Computed values

## TiCo2Be (#225)
PBE results
calculated energy band gap: 0.0 eV

## Cs3CrO4F (I4/mcm)
r2SCAN results
volume per atom: 22 Å³/atom

## Co5Be2B (#139)
r2SCAN results
volume per atom: 9 Å³/atom

## Li8O(AsO4)2 (P-1)
r2SCAN results
density: 2.94 g/cc
crystal binding energy relative to isolated atoms: 4.32 eV per atom

## Li3Hf4As5 (#164)
r2SCAN results
formation energy per atom: -0.9 eV per atom

## Li2CuN (C2/m)
HSE06 results
calculated energy band gap: 0.7 eV

## KAu3S2 (#166)
HSEsol results
calculated minimum direct band gap: 2.39 eV
density: 5.92 g/cc

## Li3EuBe2Ge2 (R-3m)
r2SCAN+rVV10 results
magnetization M: 0.9 μ_B/atom

## lithium cobaltate (#227)
PBE results
volume per atom: 8 Å³/atom
measured: LiCoO2 (R-3m): volume = 8.06 Å³/atom (diffraction)

## kesterite-type Cu2ZnSiTe4
PBE results
volume per atom: 27 Å³/atom

## diamminedichloronickel(II) (#44)
r2SCAN+rVV10 results
maximum local moment m_max: 1.52 μ_B
spontaneous magnetization: 0.00 T
magnetic energy difference ΔE = E_other − E_FM (lowest-energy other order): -93.4 meV per magnetic atom

## Cs2PdI2Br4 (I4/mmm)
HSE06 results
calculated minimum direct band gap: 1.44 eV